First-principles data

C4H5N3O2 (P1), at 6 GPa | PBEsol+D3(BJ) | harmonic average of the effective mass of holes over crystal directions 1.339 mₑ
ordered PbS₀.₂₅Se₀.₇₅ (R3̄m) | PBEsol | bulk elastic modulus 55 GPa
PdPt₅Te₁₂ (C2/m) | r2SCAN+D3(BJ) | mean distance d_avg of the 3 nearest atoms from the Te site 2.691 Å
InSe (C2/m), +2% uniaxial strain along [100] | HISS | calculated Eg 2.11 eV; vs lab value: unstrained InSe (phase not stated): band gap = 1.25 eV
wurtzite CdS (P63mc), +1.5% shear strain between [0001] and [11-20] | PBEsol | calculated lowest direct band-gap energy E_dir 1.075 eV; vs lab value: unstrained CdS (wurtzite, P63mc): band gap = 2.42 eV (at Γ)
ordered Bi₂S₁.₅Te₁.₅ (Cm), -1.5% (0001) biaxial strain | r2SCAN+D3(BJ) | calculated Eg 0.62 eV; vs lab value: unstrained Bi2S1.5Te1.5 (alloy, R-3m): band gap = 0.2 eV (ARPES at 10-80 K)
NbS₂Se₂V (P3̄m1) | rev-vdW-DF2 | mean density of states in a window of roughly ±0.2 eV centred on EF 0.604 states/eV per atom | spin polarization around the Fermi energy -1.38 % | largest on-site spin moment 0.538 Bohr magnetons
ordered Cu₂Al₀.₅Ga₀.₅ (Pmc2₁), at the lattice parameters of Au₄AlGa | HSEsol | calculated Eg 0.00 eV